First-principles data

| Crystal | Space group | System | Functional | Remark | Result | observed |
|---|---|---|---|---|---|---|
| HfTi₃O₈ | C2/m | ε = +3% along [010], all other strain components zero | DFT-PBEsol | doubtful | electron effective mass m* 0.92 m₀ | - |
| AlInO₃ | R3c | under uniaxial strain of -4.5% in the [112̄0] direction | MACE-MPA-0 (machine-learned potential) | - | energy difference ΔE with respect to the unstrained lattice 17.61 meV atom⁻¹; σ (uniaxial, tension positive) -11.50 GPa | - |
| bcc antimony | - | - | DFT (r2SCAN) | - | average DOS within approximately ±0.2 eV of the Fermi level 0.589 states/eV per atom; Fermi velocity averaged over the Fermi surface 14.82 10⁵ m/s; shear modulus (VRH average) 26.59 GPa; modulus of elasticity (Hill average) 70.18 GPa; elastic constant C11 97.53 GPa; elastic constant C12 48.65 GPa | Sb (R-3m): Young's modulus = 77.9 GPa (298 K); Sb (trigonal, R-3m): shear modulus = 20 GPa |
| CoAg3Cu2Sn6 | P-3m1 | - | DFT-PBEsol | - | volume 20 Å^3/atom | - |
| MgBi₂O₅ | Cmcm | at 9 gigapascals | rSCAN | - | calculated E_gap 0.0 eV | - |
| cadmium sulfide | P6₃/mmc | - | PBE+D3(BJ) | - | volume 20 Å^3/atom | CdS (F-43m): volume = 24.81 Å³/atom (diffraction) |
| In₃AlNSb₃ | Pmm2 | -1% (001) biaxial strain | SCAN | - | average DOS within approximately ±0.2 eV of the Fermi level 0.206 states/eV per atom | - |
| Pb₂TiHfO₆ | P4/mmm | - | DFT-PBE | - | ΔE_f -2.3 eV/atom | - |
| BaSrHf₂O₆ | P4/mmm | +2% (001) biaxial strain | DFT-PBE | - | electron effective mass m* 0.50 m₀ | - |
| ZnSe | P63mc | on the lattice of ZnS | Stillinger-Weber (force field) | - | shear modulus (VRH average) 75.50 GPa; modulus of elasticity (Hill average) 205.0 GPa; elastic constant C11 348.3 GPa; elastic constant C12 197.0 GPa; elastic constant C13 175.3 GPa; elastic constant C33 369.1 GPa | unstrained ZnSe (F-43m): shear modulus = 29 GPa (polycrystal, 298 K), Young's modulus = 70.3 GPa (polycrystal, CVD material) |
| K₂ClBr | R3̄m | under uniaxial strain of +3% in the [112̄0] direction | DFT-PBE | - | min. optical phonon freq. at Γ (imag. as negative) 77.49 cm-1 | - |
| Mg3CdZn4O8 | Pm | -1.2% biaxial strain in the (001) plane | DFT (r2SCAN) | - | calculated smallest direct gap 1.949 eV | - |
| Sc2GeHfO7 | Cm | - | DFT (LDA) | - | electron effective mass m* 1.60 m₀ | - |
| CuCdGa₄Bi₄ | C222 | at 4.5 gigapascals | DFT (LDA) | - | average DOS within approximately ±0.2 eV of the Fermi level 0.420 states/eV per atom | - |
| In₂Ga₂AsSb₃ | Cm | (001)-plane biaxial strain: +1.5%, cell clamped out of plane | DFT-PBEsol | - | average nearest-neighbor distance ⟨d_NN⟩ 2.622 angstrom; shortest center-to-vertex distance in the Ga coordination polyhedron 2.491 angstrom; longest center-to-vertex distance in the Ga coordination polyhedron 2.703 angstrom | - |
| AuInSe2 | P3m1 | - | PW91 | - | ΔE_f -0.3 eV/atom | - |
| SiGe₃ | P6̄m2 | under uniaxial strain of +2% in the [11̄00] direction | AM05 | - | energy difference ΔE with respect to the unstrained lattice 3.703 meV atom⁻¹; σ (uniaxial, tension positive) 2.663 GPa | - |
| Fe₂Pt₃Ni₃ | Cmmm | at 20 gigapascals | DFT (r2SCAN) | - | average DOS within approximately ±0.2 eV of the Fermi level 0.563 states/eV per atom; spin polarisation of the electronic states near the Fermi level -54.20 %; largest single-site spin moment (m_max) 3.308 μ_B | - |
| Rb₄Au₇Sn₂ | R3̄m | under uniaxial strain of +1.5% in the [0001] direction | r²SCAN+D3(BJ) | - | average DOS within approximately ±0.4 eV of the Fermi level 0.241 states/eV per atom | - |
| GeSi2O6 | C2 | +1% biaxial strain in the (010) plane | DFT-PBE | doubtful | longest center-to-vertex distance in the O coordination polyhedron 1.771 angstrom | - |
| hafnium germanate | P4̄m2 | - | DFT-PBE | - | crystallographic density D_x 8.052 g/cm3; average nearest-neighbor distance ⟨d_NN⟩ 1.947 angstrom; length of lattice vector a 3.444 angstrom; unit-cell edge length c 5.478 angstrom; ⟨d⟩ from the Ge site to its 4 NNs 1.920 angstrom | - |
| CaHgAs | P63/mmc | - | rSCAN | doubtful: it includes the strain energy of another functional's geometry | ΔE_f -0.6 eV/atom | - |
| Ca₃PCl₃ | Pm3̄m | - | DFT-PBE | - | volume 27 Å^3/atom | volume = 26.22 Å³/atom (diffraction) |
| marcasite-type osmium diantimonide | - | - | DFT-PBE | without LO-TO splitting | highest optical phonon frequency at Γ 225 cm-1 | - |